First-principles data

B3LYP run on magnetite (Fe3O4) (Fd-3m) finished: Fe spin magnetic moment ms = 3.92 Bohr magnetons; vs experiment: ordered moment = 3.82 μB (for Fe, A site, polarized neutron diffraction)
PBE+D3 run on lead chlorophosphate (Pb5(PO4)3Cl) (P6_3/m, no. 176) finished: volume per atom = 15.3 Å³ per atom; vs experiment: volume = 15.14 Å³/atom (diffraction)
BEEF-vdW run on cubic potassium niobate finished: bulk elastic modulus = 167 GPa; vs experiment: KNbO3 (orthorhombic, Amm2): bulk modulus = 143 GPa (300 K, isothermal, Murnaghan fit to 12 GPa, high-pressure X-ray diffraction)
B3LYP run on InBr3 (C2/m) (remark: it relaxed far from the starting structure) finished: volume per atom = 56.5 Å³ per atom; vs experiment: volume = 30.33 Å³/atom (diffraction)
r2SCAN+D3 run on lead hafnate (PbHfO3) (Pbam, no. 55) finished: bulk elastic modulus = 141 GPa; vs experiment: bulk modulus = 142 GPa (orthorhombic perovskite)
LC-ωPBE run on chalcopyrite AgFeSe2, on the r2SCAN structure finished: computed band gap Eg = 6.16 eV; vs experiment: band gap = 0.23 eV (chalcopyrite)
optB88-vdW run on nickel phosphorus trisulfide (NiPS3) (C2/m, no. 12) finished: volume per atom = 18.6 Å³ per atom
r2SCANh run on delafossite LaCuO2 (R-3m) finished: unit-cell parameter a = 3.844 angstrom, unit cell dimension c = 16.918 angstrom; vs experiment: a = 3.833, c = 17.092 Å (delafossite)
optB88-vdW run on rock-salt EuS (Fm-3m) finished: formation energy per atom = -2.35 eV/atom; vs experiment: formation enthalpy = -451.9 kJ/mol (cubic, 298 K)
optB86b-vdW run on tantalum pentachloride (TaCl5) (C2/m, no. 12) finished: volume per atom = 26.3 Å³ per atom; vs experiment: volume = 26.38 Å³/atom (193 K, diffraction)
AM05 run on triclinic copper tungstate (P-1, no. 2) finished: Cu spin magnetic moment ms = 0.51 Bohr magnetons; vs experiment: ordered moment = 0.67 μB (for Cu)
r2SCANh run on rock-salt NaCl (Fm-3m) finished: highest Γ-point phonon frequency including LO-TO splitting = 263 cm⁻¹, long-wavelength LO phonon frequency ωLO = 263 cm⁻¹; vs experiment: zone-centre LO phonon = 260 cm⁻¹
PBE0 run on Ti3GeC2 MAX phase finished: net magnetization = 0.00 μ_B/atom
PET-MAD (a learned potential that was trained on r2SCAN), at its own relaxed structure and not DFT's run on β-thorium disilicide finished: volume per atom = 20.3 Å³ per atom; vs experiment: volume = 20.38 Å³/atom (diffraction)
DFT-HSE06 run on LiGaS2 (Pna21) finished: unit-cell parameter a = 6.570 angstrom, b = 7.872 angstrom, unit cell dimension c = 6.238 angstrom; vs experiment: a = 6.516, b = 7.864, c = 6.221 Å (powder X-ray diffraction, on the paper's own axes)
SCAN run on Ba2InSbSe5 (Cmc2_1, no. 36) finished: formation energy per atom = -1.35 eV/atom